compound	symmetry	case	method	volume [Å³ per atom]	observed
Na₄PtPdC₄	P3̄m1, trigonal	-	GGA-PBEsol	18.0	-
AuGaTe₂	P3̄m1, trigonal	-	GGA-PBEsol	24.2	-
K₂Mn₂O₃	P2₁/c, monoclinic	-	PBE+U	16.8	-
zinc monoselenide (ZnSe)	-	-	GGA-PBE	23.6	volume = 22.55 Å³/atom (diffraction)
Mg₄As₂S	P3m1, trigonal	P3m1-type order, 25% pairs of dissimilar atoms	GGA-PBEsol	26.4	-
Y3Ni4Ge6	P21/m	-	GGA-PBE	17.1	-
indium(II) telluride (InTe)	P6₃/mmc, hexagonal	+1.5% [112̄0] uniaxial strain	PBE+D3(BJ)	35.7	unstrained InTe (Fm-3m): volume = 29.22 Å³/atom (diffraction)
In3Ga2As5	R3m	-0.8% biaxial strain in the (11-20) plane	r²SCAN	25.9	-
ordered Si₀.₅Ge₀.₅	Ama2, orthorhombic	-	Tersoff (force field)	21.3	-
FeTi₂S₂Se₂	C2/m, monoclinic	-	PET-OMat-S (machine-learned potential)	17.3	-
Sc2InGaS6	P-6m2	-	GGA-PBE	22.4	-
InGaAlP₃	Cm, monoclinic	under 1 GPa pressure	MACE-MPA-0 (machine-learned potential)	22.4	-
TiGeO₄	Cmmm, orthorhombic	-	GGA-PBE	10.3	-
cubic caesium silver antimony chloride	-	-	PET-OMat-S (machine-learned potential)	31.8	volume = 30.32 Å³/atom (213 K, diffraction)
SnSeTe	P63mc	at 0.5 GPa	PBE+D3(BJ)	26.9	-
molybdenum monophosphide (MoP)	P6̄m2, hexagonal	under biaxial strain of -2% in the (0001) plane	SevenNet-0 (machine-learned potential)	14.3	unstrained MoP (P-6m2): volume = 14.35 Å³/atom (diffraction)